ScZrFeSi2 in C2/m; MACE-MPA-0 (machine-learned potential); ΔH_f -0.8 eV per atom
Mg2VBr6 in C2/m, no. 12, free-standing 2D crystal, thickness 1 layer; r2SCAN (remark: doubtful: it includes the strain energy of another functional's geometry); ΔH_f -1.7 eV per atom
CoNi in R-3m; HSE06 (remark: doubtful: it includes the strain energy of another functional's geometry); ΔH_f 0.0 eV per atom
Zn2GeSe4 in I-42d, no. 122; optPBE-vdW (remark: doubtful: it includes the strain energy of another functional's geometry); ΔH_f -0.4 eV per atom
CoCu4Al5 in C2/m; r²SCAN+rVV10 (remark: doubtful: it includes the strain energy of another functional's geometry); ΔH_f -0.2 eV per atom
Pt4Cu5Al in P-1, no. 2; BEEF-vdW (remark: doubtful: it includes the strain energy of another functional's geometry); ΔH_f -0.3 eV per atom
In2Al2PSb3 in Cm, no. 8; BEEF-vdW (remark: doubtful: it includes the strain energy of another functional's geometry); ΔH_f -0.1 eV per atom
V3WCo4Ge4 in Pm, no. 6; MACE-MPA-0 (machine-learned potential); ΔH_f -0.2 eV per atom
Ba3SiS3O2 in Cmm2, no. 35; r2SCAN; ΔH_f -2.4 eV per atom
Hf2TiS4Se2 in P-3m1, no. 164; MACE-MPA-0+D3(BJ) (machine-learned potential); ΔH_f -1.5 eV per atom
Ni3S2 in R32, no. 155; PBEsol; ΔH_f -0.5 eV per atom; vs lab value: formation enthalpy = -47.5 kcal/mol (298 K, H2-H2S equilibrium)
Ta5Ti2C7 in R-3m, no. 166; BEEF-vdW (remark: doubtful: it includes the strain energy of another functional's geometry); ΔH_f -0.7 eV per atom
Ta3Nb4Co6 in R-3m, no. 166; r2SCAN; ΔH_f -0.1 eV per atom
Ta4NbGe in Amm2, no. 38; r2SCAN; ΔH_f -0.1 eV per atom
Y5AgIn4 in P4/mmm; r2SCAN; ΔH_f -0.6 eV per atom
InAl3GaSb5 in Cm; HSE06 (remark: doubtful: it includes the strain energy of another functional's geometry); ΔH_f -0.3 eV per atom
AuAgIn in I4mm, no. 107; r2SCAN (remark: doubtful: it includes the strain energy of another functional's geometry); ΔH_f -0.1 eV per atom
LiAgHgBr4 in I-4, no. 82; r²SCAN+SOC; ΔH_f -0.9 eV per atom
ScHf2Zn9 in C2/m, no. 12; r²SCAN+SOC (remark: doubtful: it includes the strain energy of another functional's geometry); ΔH_f -0.3 eV per atom
Nb4SbSe8 in F-43m; PBEsol; ΔH_f -0.7 eV per atom
FeAlGe in P4_2/mmc, no. 131; r²SCAN+rVV10; ΔH_f 0.0 eV per atom
PtNi8 in I4/mmm, no. 139; HSE06 (remark: doubtful: it includes the strain energy of another functional's geometry); ΔH_f -0.1 eV per atom
Pt4Sn in Imma; PBEsol; ΔH_f -0.2 eV per atom
Ca3Ag3As2P in P-62m; r2SCAN; ΔH_f -0.9 eV per atom
alpha-Li2O; HSE06; ΔH_f -1.9 eV per atom; vs lab value: formation enthalpy = -598 kJ/mol (298 K, Kubaschewski thermochemical tables)
Cu2HfSe2S in P2_1/m, no. 11; r2SCAN; ΔH_f -0.9 eV per atom
WRh5 in P-62m, no. 189; r2SCAN; ΔH_f -0.2 eV per atom
PbZnO2 in P4mm, no. 99; rev-vdW-DF2; ΔH_f -1.2 eV per atom
Hf3Nb2C3N2 in I4/mmm, no. 139; r2SCAN; ΔH_f -1.3 eV per atom
ScCuSnSe2Te in Cmcm, no. 63; r2SCAN; ΔH_f -0.9 eV per atom
Ag3Cu4 in I4/mmm; HSE06 (remark: doubtful: it includes the strain energy of another functional's geometry); ΔH_f 0.0 eV per atom
Mg2Cd2HgTe5 in Imm2, no. 44; r²SCAN-L (remark: doubtful: it includes the strain energy of another functional's geometry); ΔH_f -0.6 eV per atom